{"formula": "rhombohedral KYIn2Cl6", "sg": "R3, No. 146", "case": "sheared by +4.5% between the [1-100] and [0001] axes", "xc": "HSE06", "computed minimum direct band gap [eV]": 4.757, "energy relative to the unstrained structure [meV atom⁻¹]": 1.193, "stress in shear [GPa]": 0.235}
{"formula": "rhombohedral Cu2NbVO6", "sg": "R3, No. 146", "case": "uniaxially strained by -3% along [0001]", "xc": "r²SCAN", "computed minimum direct band gap [eV]": 0.841}
{"formula": "Na2Al2As3", "sg": "P21/c", "xc": "HSE06", "computed minimum direct band gap [eV]": 1.901}
{"formula": "orthorhombic Hg3MgS2Se2", "sg": "Cmm2, No. 35", "xc": "revM11", "computed minimum direct band gap [eV]": 5.345}
{"formula": "rhombohedral C4F6", "sg": "R-3m, No. 166", "case": "under biaxial strain of +2% in the (0001) plane", "xc": "r2SCAN+D3(BJ)", "computed minimum direct band gap [eV]": 6.576}
{"formula": "monoclinic Sn2SSeTe2", "sg": "P2, No. 3", "xc": "B1WC", "computed minimum direct band gap [eV]": 1.348, "median photon energy of the optical transitions [eV]": 2.685}
{"formula": "monoclinic Cs3Tl2GaO6", "sg": "C2/m, No. 12", "case": "(010) in-plane biaxial strain of +1.5%, no out-of-plane cell relaxation", "xc": "HSE06", "computed minimum direct band gap [eV]": 2.419, "energy relative to the unstrained structure [meV atom⁻¹]": 3.847, "mean in-plane stress σ_∥ (positive = tensile) [GPa]": 2.564}
{"formula": "tetragonal NaCd2AlTe4", "sg": "I-42m, No. 121", "xc": "HSE06", "computed minimum direct band gap [eV]": 2.000, "harmonic mean of the directional hole effective masses [mₑ]": 0.360}
{"formula": "C3H9In", "sg": "P42/n", "case": "at 4.5 GPa", "xc": "DD-r2SCANH+SOC", "computed minimum direct band gap [eV]": 6.020}
{"formula": "C2N2O6S2", "sg": "C2/c", "xc": "RS-DDH", "computed minimum direct band gap [eV]": 7.210}
{"formula": "tetragonal Rb2CdSnTe4", "sg": "I-42m, No. 121", "xc": "M11", "computed minimum direct band gap [eV]": 5.935}
{"formula": "Ga2Al2AsSb3", "sg": "Fmm2", "xc": "HSE06", "computed minimum direct band gap [eV]": 1.207}
{"formula": "tetragonal GaIn4As2Sb3", "sg": "I-4m2, No. 119", "case": "uniaxially strained by +1% along [100]", "xc": "HSE06", "computed minimum direct band gap [eV]": 0.159}
{"formula": "cubic MgBe3Te4", "sg": "P-43m, No. 215", "xc": "HSE06", "computed minimum direct band gap [eV]": 2.791}
{"formula": "Rb2SrZn2S4", "sg": "C2/m", "xc": "GW (G₀W₀@PBE)", "computed minimum direct band gap [eV]": 3.683}
{"formula": "tetragonal Rb3NbO4", "sg": "I-42m, No. 121", "xc": "HSE06", "computed minimum direct band gap [eV]": 4.766, "isotropic shear modulus μ (Hill approximation) [GPa]": 9.34, "Hill Young's modulus E_H [GPa]": 25.38, "elastic stiffness constant C11 [GPa]": 41.14, "elastic stiffness constant C12 [GPa]": 22.60, "elastic stiffness constant C13 [GPa]": 25.89}
{"formula": "orthorhombic Nb2SbO7F", "sg": "Cmmm, No. 65", "case": "under biaxial strain of -1.5% in the (001) plane", "xc": "HSE06", "computed minimum direct band gap [eV]": 4.079, "harmonic mean of the directional hole effective masses [mₑ]": 1.995, "energy relative to the unstrained structure [meV atom⁻¹]": 11.33, "mean in-plane stress σ_∥ (positive = tensile) [GPa]": -10.06}
{"formula": "rhombohedral KRhS2", "sg": "R3m, No. 160", "xc": "HSEsol+SOC", "computed minimum direct band gap [eV]": 2.359, "harmonic mean of the directional hole effective masses [mₑ]": 1.309}
{"formula": "trigonal Li2CdSTe", "sg": "P3m1, No. 156", "xc": "LDA", "computed minimum direct band gap [eV]": 1.397}
{"formula": "tetragonal KNaCdSnS4", "sg": "I-4, No. 82", "case": "sheared by +2.25% between the [100] and [001] axes", "xc": "PBEsol", "computed minimum direct band gap [eV]": 1.915}
{"formula": "monoclinic C8H10Sb2", "sg": "P2_1/c, No. 14", "xc": "r2SCAN+D3(BJ)", "computed minimum direct band gap [eV]": 0.178}
{"formula": "C26H10N4", "sg": "P-1", "case": "at 2 GPa", "xc": "r2SCAN50", "remark": "doubtful: the k-mesh, or the interpolation on it, may be too coarse", "computed minimum direct band gap [eV]": 2.508}
{"formula": "monoclinic C10H10F6IN2P", "sg": "C2/m, No. 12", "xc": "DSH+SOC", "computed minimum direct band gap [eV]": 6.840}
{"formula": "orthorhombic Ta2MoO8", "sg": "Cmm2, No. 35", "xc": "B3LYP", "computed minimum direct band gap [eV]": 3.091}
{"formula": "monoclinic SnO2", "sg": "P2_1, No. 4", "xc": "HSE06", "computed minimum direct band gap [eV]": 3.690, "lab value": "SnO2 (rutile, P42/mnm): band gap 3.6 eV (single crystal)"}
{"formula": "Tl3AsSe3", "sg": "R3m", "xc": "PBEsol", "computed minimum direct band gap [eV]": 0.285, "lab value": "band gap 1.3 eV"}
{"formula": "C10H12N2O8S2", "sg": "P-1", "case": "+1% biaxial strain in the (001) plane", "xc": "GLLB-SC", "computed minimum direct band gap [eV]": 6.114}
{"formula": "rhombohedral Ga4Al3PAs6", "sg": "R3m, No. 160", "xc": "r²SCAN", "computed minimum direct band gap [eV]": 1.388}
{"formula": "monoclinic Rb2Na2Cu2SbP", "sg": "Pm, No. 6", "xc": "HSE06", "computed minimum direct band gap [eV]": 1.400, "median photon energy of the optical transitions [eV]": 3.810}
{"formula": "BaSrS2O8", "sg": "P-3m1", "xc": "SCAN", "computed minimum direct band gap [eV]": 5.578}
{"formula": "BaLa2FeS5", "sg": "I4/mcm", "case": "no spin", "xc": "HSE06", "computed minimum direct band gap [eV]": 1.332, "energy relative to the ferromagnetically initialized state [meV per Fe atom]": 2354}
{"formula": "coesite (SiO2)", "case": "under biaxial strain of -1% in the (100) plane", "xc": "GW (G₀W₀@r2SCAN)", "computed minimum direct band gap [eV]": 9.354, "median photon energy of the optical transitions [eV]": 17.16, "lab value": "unstrained SiO2 (P42/mnm): optical gap 8.75 eV (single crystal, 290 K, optical absorption threshold)"}